First-principles data

According to r2SCAN+rVV10, Sn2VO3(BO3) (space group P2_1) has a calculated band gap of 0.8 eV. At the GW (G₀W₀@r2SCAN) level, LiBO2 (space group Pna21) shows a calculated band gap of 11.6 eV. Experimentally, LiBO2 (P21/c) has an optical gap of 7.56 eV (vacuum-UV transmission cutoff). At the r2SCAN+U+rVV10 level, La2BiNiO6 (space group P-1) shows an energy of formation of -2.5 eV/atom. According to DFT-r2SCAN, TaMo2N3 (space group P3m1) has a volume of 10 Å³/atom. According to r2SCAN+rVV10, CdOI2 (space group C2/c) has a density of 5.25 g/cm³, an energy above competing phases of 50 meV/atom and a cohesive energy of 2.41 eV/atom. At the DFT-r2SCAN level, CrAgGe2 (space group P4/mmm) shows a volume of 16 Å³/atom. At the DFT-r2SCAN level, Co3Ni4Cu (01-15) (space group R-3m) shows a work function of 4.8 eV. At the DFT-r2SCAN level, Ti2WCo9 (10-11) (space group P-3m1) shows a work function of 4.5 eV.